Computed values

With r2SCAN+SOC, we obtain for the neutral point defect V<sub>Mg</sub> in BaMg<sub>2</sub>LaCo [#123] (30 atoms/cell) a DOS within ~0.4 eV of E<sub>F</sub> of 0.723 states/eV per atom. Calculations on the (110) surface of Y3AgCu2 [P4/mmm] (9.8 Å film) with MACE-MPA-0 (machine-learned potential) yield a surface energy of 0.94 J/m2. With DFT-HSE06, we obtain for 2H delafossite AgAlO<sub>2</sub> a calculated maximum gap around the Fermi energy of 2.891 eV and a calculated energy separation between the highest filled and lowest empty states of 2.891 eV. When AgAlO2 (Pna21) is measured, the band gap is 2.95 eV (powder). Calculations on the (11-20) Li<sub>2</sub>UN<sub>2</sub> surface [#164] (slab thickness = 3.4 Å) with DFT-r2SCAN yield a surface energy of 0.97 J/m2.